{"compound": "SbMnO3", "space_group": "I4mm", "method": "DFT (LDA)", "remark": "doubtful: it includes the strain energy of another functional's geometry", "ΔEf [eV atom⁻¹]": -1.5}
{"compound": "ordered Mg0.5Hg0.25Zn0.25O", "space_group": "P4mm", "method": "AM05", "remark": "doubtful: it includes the strain energy of another functional's geometry", "ΔEf [eV atom⁻¹]": -1.7}
{"compound": "SnTiBa2O6", "space_group": "P4/mmm", "method": "DFT (r2SCAN)", "ΔEf [eV atom⁻¹]": -3.0}
{"compound": "zinc blende NbN", "method": "DFT-PBEsol", "ΔEf [eV atom⁻¹]": -1.1, "expt.": "NbN (phase not stated): formation enthalpy = -1.22 eV/atom (298 K)"}
{"compound": "SiIn", "space_group": "Fm-3m", "method": "PBE+D3(BJ)", "remark": "doubtful: it includes the strain energy of another functional's geometry", "ΔEf [eV atom⁻¹]": 0.4}
{"compound": "AlW6SiC4", "space_group": "P-6m2", "method": "DFT-PBEsol", "ΔEf [eV atom⁻¹]": 0.1}
{"compound": "PdSe", "space_group": "Fm-3m", "method": "MACE-MPA-0 (machine-learned potential)", "ΔEf [eV atom⁻¹]": -0.2}
{"compound": "NbAl2SrO6", "space_group": "P4/mmm", "method": "MACE-MPA-0 (machine-learned potential)", "ΔEf [eV atom⁻¹]": -2.7}
{"compound": "AlGaInP3", "space_group": "P3m1", "system": "P3m1 order with 17% unlike pairs", "method": "DFT-PBE", "ΔEf [eV atom⁻¹]": -0.4}
{"compound": "InGa2PSb2", "space_group": "I-4m2", "method": "DFT (r2SCAN)", "remark": "doubtful: it includes the strain energy of another functional's geometry", "ΔEf [eV atom⁻¹]": -0.2}
{"compound": "Ge2BiSbTe5", "space_group": "R3m", "method": "SevenNet-l3i5 (machine-learned potential)", "remark": "doubtful: it includes the strain energy of another functional's geometry", "ΔEf [eV atom⁻¹]": -0.1}
{"compound": "InAg2", "space_group": "Amm2", "method": "PET-OMat-S (machine-learned potential)", "ΔEf [eV atom⁻¹]": 0.0}
{"compound": "Cd2Cl3Br", "space_group": "P-6m2", "method": "DFT-PBE", "ΔEf [eV atom⁻¹]": -0.9}
{"compound": "TaP", "space_group": "P-6m2", "method": "SCAN", "ΔEf [eV atom⁻¹]": -0.9}
{"compound": "Pt6Ge2Si", "space_group": "P-62m", "method": "DFT-PBEsol", "remark": "doubtful: it includes the strain energy of another functional's geometry", "ΔEf [eV atom⁻¹]": -0.5}
{"compound": "Hg4PbS5", "space_group": "Imm2", "method": "DFT (LDA)", "ΔEf [eV atom⁻¹]": -0.5}
{"compound": "Zn2MgO3", "space_group": "I-4m2", "method": "r²SCAN+rVV10", "remark": "doubtful: it includes the strain energy of another functional's geometry", "ΔEf [eV atom⁻¹]": -2.1}
{"compound": "CdCuW2O8", "space_group": "P2", "method": "DFT-PBE", "remark": "doubtful: it includes the strain energy of another functional's geometry", "ΔEf [eV atom⁻¹]": -1.7}
{"compound": "AlTi", "space_group": "R-3m", "method": "DFT (LDA)", "ΔEf [eV atom⁻¹]": -0.2, "expt.": "AlTi (P4/mmm): formation enthalpy = -72.81 kJ/mol, or -0.3773 eV/atom"}
{"compound": "YPSe2Te2", "space_group": "P-6m2", "method": "r²SCAN+SOC", "remark": "doubtful: it includes the strain energy of another functional's geometry", "ΔEf [eV atom⁻¹]": -0.5}
{"compound": "TlCl", "space_group": "Cmcm", "method": "SCAN", "ΔEf [eV atom⁻¹]": -1.1, "expt.": "TlCl (Pm-3m): formation enthalpy = -204.1 kJ/mol (298 K)"}
{"compound": "ordered Hf0.125Ti0.875Si", "space_group": "Pm", "method": "DFT-PBEsol", "ΔEf [eV atom⁻¹]": -0.8}
{"compound": "FeLi2Te2", "space_group": "P-4m2", "method": "DFT-PBE", "remark": "not the ground state", "ΔEf [eV atom⁻¹]": -0.5}
{"compound": "Ge2Ga2O5", "space_group": "P-3m1", "method": "DFT (LDA)", "remark": "doubtful: it includes the strain energy of another functional's geometry", "ΔEf [eV atom⁻¹]": -1.4}